Computed values

[PBEsol] In2GaAlN4 (space group Cm): mean distance d_avg of the 4 nearest atoms from the N site = 2.043 Å
[PBEsol] CdMnSe2 (space group C2/m), +1% biaxial strain in the (010) plane: lattice parameter along the a axis = 14.51 Å, b lattice parameter = 3.829 Å, cell length c = 6.831 Å, density ρ = 6.447 g/cm³, mean NN distance = 2.710 Å, minimum first-shell coordination distance d_min of Se = 2.671 Å
[PBEsol] Zn₂SeTe (space group P4̄m2): mean atomic volume = 25.1 Å^3/atom
[PBEsol] MgZn2Te3 (space group Imm2), +2% biaxial strain in the (001) plane: hole conductivity effective mass (directional harmonic mean) = 0.243 m0, E_strain = 3.757 meV/atom, mean in-plane stress (negative in compression) = 0.995 GPa
[LDA] Sr₃CdIrO₆ (space group R3̄c), (0001) plane strained biaxially by +1.6% (remark: doubtful): D(E) averaged from about 0.4 eV below to about 0.4 eV above EF = 0.366 states/eV per atom, spin polarisation of the electronic states near the Fermi level = -31.10 %, E_strain = 4.654 meV/atom
[PET-OMAD-S (machine-learned potential)] Na₄HgP₂ (space group R3̄m): E_f = -0.35 eV/atom
[PBE+D3(BJ)] InAl2P2As (space group P3m1), +1.12% shear strain between [1-100] and [11-20]: hole conductivity effective mass (directional harmonic mean) = 0.221 m0
[PBE] Cs₂AgBiBr₆ double perovskite, (001) plane strained biaxially by -2.4%: computed energy gap = 1.16 eV; vs experiment: unstrained Cs2AgBiBr6 (elpasolite (double perovskite), Fm-3m): band gap = 2.19 eV (powder, indirect)
[PBEsol] Re2Pt2SnSb (space group R3m): density ρ = 14.44 g/cm³, mean NN distance = 2.616 Å, lattice parameter along the a axis = 4.414 Å, mean distance d_avg of the 4 nearest atoms from the Re site = 2.679 Å
[PBE] Co (space group Fm-3m): mean atomic volume = 11.0 Å^3/atom; vs experiment: volume = 11.13 Å³/atom (291 K, diffraction)
[PBEsol] C₅Si₇ (space group P3m1), under +1.8% shear between [11̄00] and [0001]: mean NN distance = 1.852 Å, minimum first-shell coordination distance d_min of Si = 1.880 Å, largest Si–ligand distance in the first coordination shell = 1.930 Å
[PBE] Al₄AsSb₃ (space group R3m), (0001) plane strained biaxially by +3%: computed energy gap = 0.22 eV